We ran WC on Ga3Mo (Pm-3m) and found that its magnetic moment is 0.26 μB per atom.
We ran HSE06 on ordered Sn0.5Ge0.5Se2 (C2) (ε = -3% along [100], all other strain components zero) (remark: without LO-TO splitting) and found that its ω_max(Γ) is 293 1/cm.
When wurtzite manganese(II) telluride (P63mc) is calculated with HSE06 (remark: not the ground state; without LO-TO splitting), the ω_max(Γ) is 183 1/cm. Measurements on MnTe (F-43m) find a highest zone-centre phonon of 190 cm⁻¹ (film, 17 K, Raman scattering).
We ran PBEsol on RuNb3 (Pm-3n) and found that its electron-phonon resistivity at 300 K is 28.9 μΩ·cm.
We ran PET-OMAD-S (machine-learned potential) on Mg2Zn3Se5 (I-4m2) (remark: without LO-TO splitting) and found that its ω_max(Γ) is 341 1/cm.
When PtSBr2 (P21/m) (-1% biaxial strain parallel to (100)) is calculated with r2SCAN+rVV10, the atomic volume is 24.6 Å³ per atom.
When GaYMgGe2 (P3m1) is calculated with r2SCAN, the cell parameter a is 4.259 Å, the c is 6.909 Å, the ρ is 5.022 g/cm³ and the average nearest-neighbor distance ⟨d_NN⟩ is 2.680 Å.
We ran r2SCAN on Pd2CoFe3 (P4/mmm) and found that its elastic tensor component C13 is 156.5 GPa, its elastic tensor component C33 is 247.6 GPa, its elastic tensor component C44 is 102.3 GPa, its maximum site-projected spin moment is 3.337 μ_B, its VRH Poisson's ratio is 0.316 and its aggregate compressional wave velocity V_P is 5.495 km s⁻¹.
When ZnPb6Te7 (I4/mmm) is calculated with GFN1-xTB (tight binding), the atomic volume is 29.6 Å³ per atom.
When Ag5Ir2 (C2/m) is calculated with r2SCAN, the atomic volume is 16.5 Å³ per atom.
When Al4Co2Rh (R-3m) is calculated with r2SCAN+SOC, the atomic volume is 13.3 Å³ per atom.
When ordered Sc0.25Ga0.25Al0.5N (R3m) ((0001) in-plane biaxial strain of +2.25%, no out-of-plane cell relaxation) is calculated with r2SCAN, the strain energy per atom is 15.42 meV atom⁻¹ and the mean in-plane stress (negative in compression) is 9.225 GPa.
We ran optB86b-vdW on Zr3CoNi2Si3 (P-62m) and found that its electronic density of states near the Fermi level (within about 0.2 eV) is 0.554 states/eV per atom.
When SnAlAuS4 (I-4) (constrained to the AgAlSnS4 lattice) is calculated with PBEsol (remark: without LO-TO splitting), the ω_max(Γ) is 435 1/cm.
We ran revM11 on NbLaBa2O6 (I4/m) (-1.6% strain applied along the [100] axis) and found that its calculated bandgap is 10.23 eV.
We ran rev-vdW-DF2 on Zn2Ni6N (Fm-3m) and found that its atomic volume is 10.7 Å³ per atom.